{"formula": "YSiO", "sg": "R-3m", "xc": "r²SCAN", "cell volume per atom [Å³/atom]": 17.2}
{"formula": "Hf2N2Se", "sg": "P63/mmc", "xc": "r²SCAN", "cell volume per atom [Å³/atom]": 14.9}
{"formula": "La3TiO6", "sg": "Cmc21", "xc": "r2SCAN+U", "cell volume per atom [Å³/atom]": 16.1}
{"formula": "C12A7", "sg": "I-4", "xc": "r²SCAN", "cell volume per atom [Å³/atom]": 14.5}
{"formula": "LaY2TaO7", "sg": "Cmcm", "xc": "r²SCAN", "cell volume per atom [Å³/atom]": 13.8}
{"formula": "potassium aluminum molybdate", "sg": "P-3m1", "xc": "r²SCAN", "cell volume per atom [Å³/atom]": 15.6}
{"formula": "RbPb2Br5", "sg": "I4/mcm", "xc": "r2SCAN+rVV10", "cell volume per atom [Å³/atom]": 31.7, "lab value": "volume = 32.05 Å³/atom (diffraction)"}
{"formula": "BaHf2O5", "sg": "C2/m", "xc": "r²SCAN", "cell volume per atom [Å³/atom]": 14.9}
{"formula": "magnesium bromide", "sg": "P-3m1", "xc": "r2SCAN+rVV10", "cell volume per atom [Å³/atom]": 26.5}
{"formula": "ordered LaGa0.5Al0.5O3", "sg": "C2/m", "xc": "r²SCAN", "cell volume per atom [Å³/atom]": 11.3}
{"formula": "Ag6MgF8", "sg": "R-3", "xc": "r²SCAN", "cell volume per atom [Å³/atom]": 13.5}
{"formula": "Sr4AlMoO8", "sg": "Cmmm", "xc": "r2SCAN+U", "cell volume per atom [Å³/atom]": 13.3}